Computed values

formula & space group & functional & remark & heat of formation [eV per atom] & observed \\
\hline
ordered Mg$_3$Sb$_{0.5}$PAs$_{0.5}$ & C2/m, No. 12 & DFT (PBE) & doubtful: it includes the strain energy of another functional's geometry & -0.4 & - \\
In$_2$Al$_2$BAs$_5$ & Cm, No. 8 & PBEsol+D3(BJ) & doubtful: it includes the strain energy of another functional's geometry & -0.1 & - \\
Sn3PbS4 & Pm-3m & DFT-LDA & - & -0.5 & - \\
ordered InAs$_{0.75}$P$_{0.25}$ & P-43m, No. 215 & DFT (PBE) & - & -0.2 & - \\
Co$_2$AgCu & P4mm, No. 99 & DFT (PBE) & - & 0.2 & - \\
WRh$_3$ & P6$_3$/mmc, No. 194 & r2SCAN meta-GGA & doubtful: it includes the strain energy of another functional's geometry & -0.3 & - \\
beta-PtI$_2$ & - & optB88-vdW & - & -0.4 & PtI2 (phase not stated): formation enthalpy -17 kJ/mol (298.15 K) \\
In$_3$Ga$_3$Sb$_2$As$_4$ & Cm, No. 8 & DFT-LDA & - & -0.2 & - \\
β-GaSe & - & r2SCAN meta-GGA & doubtful: it includes the strain energy of another functional's geometry & -0.7 & GaSe (phase not stated): formation enthalpy -38 kcal/mol (298 K) \\
columbite-type SnO$_2$ & - & DFT (PBEsol) & doubtful: it includes the strain energy of another functional's geometry & -1.8 & SnO2 (tetragonal, P42/mnm): formation enthalpy -580.7 kJ/mol (298 K) \\
NbTiO$_4$ & Cm, No. 8 & DFT (PBEsol) & - & -2.8 & - \\
B2 PdCu & Pm-3m, No. 221 & DFT (PBE) & doubtful: it includes the strain energy of another functional's geometry & -0.1 & formation enthalpy -25.3 kJ/mol \\